Simulation summary

Calculations on KNaS in Pnma with MACE-MPA-0 (machine-learned potential) yield a volume of 25.5 Å³ per atom.

Calculations on cubic CsPbBr3 in Pm-3m with DFT-PBE yield a volume of 43.3 Å³ per atom. In the lab, CsPbBr3 (Pm-3m) shows a volume of 40.45 Å³/atom (diffraction).

With PET-MAD-S 1.6 (machine-learned potential), we obtain for KYF4 in R-3m (-1.2% uniaxial strain along [11-20]) a volume of 15.8 Å³ per atom. Experimentally, unstrained KYF4 (P32) has a volume of 15.83 Å³/atom (293 K, diffraction).

With PBE+U, we obtain for AgCr4NaO8 in Pmmn a volume of 12.6 Å³ per atom.